Calculated properties

| Formula | Symmetry | Case | Theory | Theoretical smallest direct gap [eV] | measured |
|---|---|---|---|---|---|
| ordered Mg0.5Zn0.5O | R3m, #160 | under 4 GPa pressure | r2SCAN-L | 1.983 | Mg0.5Zn0.5O (alloy, P63mc): band gap 4.5 eV (film) |
| pyrochlore Sc2Si2O7 | Fd-3m | - | PBEsol | 3.898 | - |